DFT results

compound, space group, case, theory, remark, V/N [A^3/atom], measured
LiMgLa2Rh2Si4, "C222, No. 21", -, DFT-PBEsol, -, 17.9, -
A15 Cr3Pt, Pm-3n, -, DFT-r2SCAN, "doubtful: a missing or small moment may come from starting with too little spin, or none", 12.5, volume 13.03 Å³/atom (diffraction)
Ta3Ni4, "I4/mmm, No. 139", -0.8% biaxial strain parallel to (110), SevenNet-l3i5 (machine-learned potential), -, 13.7, -
Sn3P4, "P-43m, No. 215", -0.8% biaxial strain parallel to (111), DFT-r2SCAN, -, 24.9, -
Fe3Ni5, "R-3m, No. 166", 2.5 GPa, PET-OMat-S (machine-learned potential), -, 10.3, -
Nb5Si3, "I4/mcm, No. 140", 8 GPa, MACE-MPA-0 (machine-learned potential), -, 15.6, Nb5Si3 (I4/mcm) at ambient pressure: volume 15.91 Å³/atom (diffraction)
Na2CdBr4, "Cmmm, No. 65", -2.25% axial strain in the [001] direction, DFT-PBEsol, -, 28.7, -
CaMgCu2Sb2, "P-3m1, No. 164", -, optPBE-vdW, -, 21.7, -
HfZrB, "P2/m, No. 10", -1.6% biaxial strain parallel to (001), MACE-MPA-0 (machine-learned potential), -, 16.3, -
BiSbO2Se, Cmmm, -0.75% biaxial strain in the (001) plane, DFT-PBEsol, -, 17.2, -
W2Ru2Cu3Ni, "Cmmm, No. 65", -, MACE-MPA-0 (machine-learned potential), -, 13.3, -
Pb3SnSe3Te, "Amm2, No. 38", -2% biaxial strain parallel to (001), WC, -, 28.9, -
VP, "I4_1md, No. 109", -, optB86b-vdW, -, 13.2, VP (P63/mmc): volume 13.62 Å³/atom (diffraction)
ZrSe3, P21/m, +1.6% uniaxial strain along [001], r²SCAN+D3(BJ), -, 24.2, unstrained ZrSe3 (P21/m): volume 23.89 Å³/atom (diffraction)
AgCuHgSnSe4, Ama2, -, SevenNet-0 (machine-learned potential), -, 27.3, -
CoNi7, I4/mmm, -, EAM (force field), -, 10.9, -